TaFe2 (P63/mmc): theory against experiment

Young's modulus
- lab: 282 GPa (nanoindentation)
- calculated, DFT (r2SCAN): 264 GPa
- calculated, DFT-PBEsol: 341 GPa

Formation energy
- lab: -13.8 kcal/mol, or -0.199 eV/atom (formation enthalpy, 298 K)
- lab: -57.8 kJ/mol, or -0.2 eV/atom (formation enthalpy)
- calculated, MS2: -0.168 eV/atom
- calculated, optB88-vdW: -0.219 eV/atom
- calculated, BLYP: -0.177 eV/atom
- calculated, DFT (LDA): -0.241 eV/atom
- calculated, r2SCAN, corrected for spin-orbit coupling: -0.088 eV/atom
- calculated, DFT-PBE: -0.208 eV/atom
- calculated, hybrid DFT (HSE06): -0.005 eV/atom
- calculated, HSEsol: -0.009 eV/atom
- calculated, rev-vdW-DF2: -0.24 eV/atom
- calculated, rVV10: -0.231 eV/atom
- calculated, DFT-PBEsol: -0.251 eV/atom
- calculated, DFT (r2SCAN): -0.083 eV/atom
- calculated, B3LYP: 0 eV/atom
- calculated, PBE0: -0.021 eV/atom

Lattice constant a
- lab: 4.852 Å (MgZn2 type (C14))
- lab: 4.816 Å (C14)
- lab: 4.81 Å (hexagonal)
- calculated, DFT-PBE: 4.785 Å
- calculated, LAK: 4.971 Å
- calculated, hybrid DFT (HSE06): 4.943 Å
- calculated, HSE06+D3: 4.881 Å
- calculated, r2SCAN+D3: 4.841 Å
- calculated, r2SCANh: 4.911 Å
- calculated, DFT (LDA): 4.66 Å
- calculated, PBE0: 4.941 Å
- calculated, vdW-DF-cx: 4.704 Å
- calculated, DFT-PBEsol: 4.699 Å
- calculated, DFT (r2SCAN): 4.862 Å
- calculated, revTPSS: 4.724 Å
- calculated, BEEF-vdW: 4.809 Å
- calculated, revPBE+D3: 4.71 Å

Band gap
- lab: 0 eV (metallic, no gap)
- calculated, DFT (r2SCAN): 0.00 eV
- calculated, SCAN: 0.00 eV
- calculated, RPBE: 0.00 eV
- calculated, DFT-PBE: 0.00 eV
- calculated, DFT-PBEsol: 0.00 eV
- calculated, DFT (LDA): 0.00 eV
- calculated, revPBE: 0.00 eV

Lattice constant c
- lab: 7.86 Å (C14)
- lab: 7.868 Å (C14)
- lab: 7.875 Å (polycrystal, Guinier powder XRD)
- lab: 7.85 Å (hexagonal)
- calculated, r2SCAN+D4: 7.892 Å
- calculated, r2SCAN0: 8.07 Å
- calculated, PBE0: 8.027 Å
- calculated, RPBE: 7.952 Å
- calculated, DFT-PBE: 7.849 Å
- calculated, DFT (LDA): 7.635 Å
- calculated, AM05: 7.713 Å
- calculated, BLYP: 7.986 Å
- calculated, revPBE: 7.931 Å
- calculated, hybrid DFT (HSE06): 8.02 Å
- calculated, rev-vdW-DF2: 7.79 Å
- calculated, DFT-PBEsol: 7.734 Å
- calculated, DFT (r2SCAN): 7.907 Å
- calculated, rVV10: 7.898 Å